Calculated properties

crystal, space group, system, functional, remark, result, experimental value
Ta5NbC4, P4/m, at 1.5 GPa, BEEF-vdW, -, density of states within about 0.2 eV of the Fermi level 0.429 states/eV per atom, -
AgZn4Al2, No. 12, in the unit cell of MgZn4Al2, r²SCAN, doubtful, density of states within about 0.2 eV of the Fermi level 0.343 states/eV per atom, -
Ti2RuZn, No. 123, uniaxially strained by -1% along [001], HSE06, -, "density of states within about 0.2 eV of the Fermi level 0.246 states/eV per atom; mean Fermi velocity 3.513 10⁵ m/s; energy relative to the unstrained cell 0.694 meV/atom; uniaxial stress, positive in tension -1.512 GPa", -
zirconium monogermanide (ZrGe), No. 225, -, r²SCAN, -, density of states within about 0.2 eV of the Fermi level 0.217 states/eV per atom; mean Fermi velocity 5.073 10⁵ m/s; shear modulus (Hill average) 54.31 GPa; Young's modulus (Hill average) 141.0 GPa; elastic constant C11 267.1 GPa; elastic constant C12 40.83 GPa, -
BaLaPd2, No. 123, -, PBEsol, -, density of states within about 0.2 eV of the Fermi level 0.539 states/eV per atom; mean Fermi velocity 4.740 10⁵ m/s; shear modulus (Hill average) 18.42 GPa; Young's modulus (Hill average) 49.50 GPa; elastic constant C11 84.83 GPa; elastic constant C12 41.31 GPa, -
MnRuP4, No. 10, -, HSE06, -, density of states within about 0.2 eV of the Fermi level 0.038 states/eV per atom; spin polarisation near the Fermi level -99.75 %; largest spin moment on one atom 1.130 μB, -
WV3C4, No. 25, in the unit cell of WMo3C4, HSE06, -, density of states within about 0.2 eV of the Fermi level 0.522 states/eV per atom, -
Ge2SSeTe2, No. 6, -, r2SCAN+rVV10, -, density of states within about 0.2 eV of the Fermi level 0.055 states/eV per atom, -
Ta3Rh, No. 223, -, LDA, -, density of states within about 0.2 eV of the Fermi level 0.513 states/eV per atom, -
Ti2GaC, R-3m, -, r²SCAN, -, "density of states within about 0.2 eV of the Fermi level 0.314 states/eV per atom; mean Fermi velocity 4.700 10⁵ m/s; Drude plasma energy (mean over directions) 4.032 eV; Drude plasma energy (in the basal plane) 4.592 eV; Drude plasma energy (along c) 2.566 eV; resistivity times mean free path, ρλ (mean over directions) 15.90 10⁻¹⁶ Ω m²", -
Ca2YS3, No. 164, uniaxially strained by +3% along [0001], r²SCAN, -, "density of states within about 0.2 eV of the Fermi level 0.216 states/eV per atom; energy relative to the unstrained cell 6.190 meV/atom; uniaxial stress, positive in tension 3.015 GPa", -
Ru2PtNi, No. 65, -, r²SCAN, -, "density of states within about 0.2 eV of the Fermi level 1.383 states/eV per atom; mean Fermi velocity 3.828 10⁵ m/s; Drude plasma energy (mean over directions) 7.645 eV; resistivity times mean free path, ρλ (mean over directions) 4.258 10⁻¹⁶ Ω m²", -
MgPt2In, No. 123, in the unit cell of MgNi2In, rev-vdW-DF2, -, density of states within about 0.2 eV of the Fermi level 0.388 states/eV per atom; mean Fermi velocity 7.748 10⁵ m/s, -
Pb3CGe2, No. 119, -, r²SCAN, -, density of states within about 0.2 eV of the Fermi level 0.266 states/eV per atom, -
NbZr2Zn3, No. 123, -, PBEsol, -, "density of states within about 0.2 eV of the Fermi level 0.606 states/eV per atom; Drude plasma energy (mean over directions) 3.946 eV; Drude plasma energy (in the basal plane) 4.386 eV; resistivity times mean free path, ρλ (mean over directions) 13.01 10⁻¹⁶ Ω m²; resistivity times mean free path, ρλ (in the basal plane) 10.79 10⁻¹⁶ Ω m²", -
LaBiRuAlO6, No. 146, pressure: 3 GPa, r2SCAN+D3(BJ), -, density of states within about 0.2 eV of the Fermi level 0.400 states/eV per atom; spin polarisation near the Fermi level -99.88 %; largest spin moment on one atom 0.645 μB, -
YZr2Au, P4mm, on the lattice of YZr2Ni, HISS+SOC, -, density of states within about 0.2 eV of the Fermi level 0.563 states/eV per atom; mean Fermi velocity 3.830 10⁵ m/s, -
SbAu3, No. 59, -, r2SCAN-L, -, density of states within about 0.2 eV of the Fermi level 0.364 states/eV per atom, -
Zr6CdGa, Pm-3, -, WC, -, density of states within about 0.2 eV of the Fermi level 0.605 states/eV per atom, -
Sc2TiS4, No. 65, -, r2SCAN-L, "doubtful: a missing or small moment may come from starting with too little spin, or none", density of states within about 0.2 eV of the Fermi level 0.704 states/eV per atom, -
Au3In4, R-3m, -, rSCAN, -, density of states within about 0.2 eV of the Fermi level 0.348 states/eV per atom, -
Sc2Mn2Ni3Ru, Fmmm, -, PBEsol, -, density of states within about 0.2 eV of the Fermi level 0.627 states/eV per atom; spin polarisation near the Fermi level -8.46 %; shear modulus (Hill average) 58.96 GPa; Young's modulus (Hill average) 156.3 GPa; largest spin moment on one atom 3.497 μB; Poisson's ratio (Hill average) 0.325, -
fluorite-type lanthanum dihydride, -, biaxially strained by +2% in the (110) plane, r²SCAN, -, "density of states within about 0.2 eV of the Fermi level 0.314 states/eV per atom; mean Fermi velocity 5.220 10⁵ m/s; Drude plasma energy (mean over directions) 3.889 eV; resistivity times mean free path, ρλ (mean over directions) 17.72 10⁻¹⁶ Ω m²; energy relative to the unstrained cell 5.182 meV/atom; mean in-plane stress, positive in tension 2.643 GPa", "LaH2 (Fm-3m): plasma energy 3.88 eV (film, ellipsometry)"
zincblende SnGe, -, pressure: 2 GPa, LDA+SOC, -, density of states within about 0.2 eV of the Fermi level 0.048 states/eV per atom, -